Calculated properties

Compound & Space group & Case & Functional & Remark & Result & measured \\
\hline
SrNiC & P4_2/mmc & - & r²SCAN & - & calculated band gap 0.0 eV & - \\
LiMgRhH6 & F-43m & - & PBEsol & - & electron effective mass 0.48 electron masses & - \\
SrCa3O4 & Pm-3m & +3% biaxial strain in the (001) plane, other dimensions held & r²SCAN & - & mean distance to the nearest neighbour 2.451 Å; shortest distance from Sr to its first shell of neighbours 2.451 Å; longest distance from Sr to its first shell of neighbours 2.524 Å & - \\
SrLaAl2Si2 & P-3m1 & - & r²SCAN & - & formation energy -0.6 eV per atom & - \\
Pd5Li & Cmmm & - & HSE06 & - & lowest optical phonon at the zone centre (negative if imaginary) 114.7 cm⁻¹ & - \\
Si4C3Ge & I-42m & -0.5% axial strain in the [110] direction & PET-OMat-S (machine-learned potential) & - & volume 13 Å³ per atom & - \\
Ca3MgAg2 & P4/mmm & - & HSE06 & - & density of states within about 0.4 eV of the Fermi level 0.622 states/eV per atom & - \\
BaRuAs2 & R-3m & - & PBEsol+DMFT & - & largest lasting moment of a d shell in the paramagnet 0.132 μB; largest instantaneous moment of a d shell 1.461 μB; mass enhancement of the quasiparticles 1.131 & - \\
ZrMoS3Te & P3m1 & - & r2SCAN+D3(BJ) & - & lowest optical phonon at the zone centre (negative if imaginary) 24.18 cm⁻¹ & - \\
Na2SiSeO6 & R3 & - & r2SCAN+D3(BJ) & without LO-TO splitting & highest zone-center phonon 784 cm⁻¹ & - \\
RbKPdC2 & P3m1 & - & r²SCAN & - & volume 25 Å³ per atom & - \\
Y2S3 & C2/m & - & PET-OMat-S (machine-learned potential) & - & volume 26 Å³ per atom & Y2S3 (P21/m): volume = 23.57 Å³/atom (293 K, diffraction) \\
NaLiMgSe2 & I-4m2 & - & PBEsol & - & hole mass (harmonic mean over directions) 0.725 m_e & - \\
SrCaS2O8 & P-3m1 & - & MACE-MPA-0 (machine-learned potential) & - & volume 16 Å³ per atom & - \\
HgMoO4 & C2/c & - & r²SCAN & - & volume 14 Å³ per atom & volume = 13.58 Å³/atom (diffraction) \\
Cu2ZnPbSe4 & I-42m & - & r²SCAN & - & density of states within about 0.2 eV of the Fermi level 0.278 states/eV per atom & - \\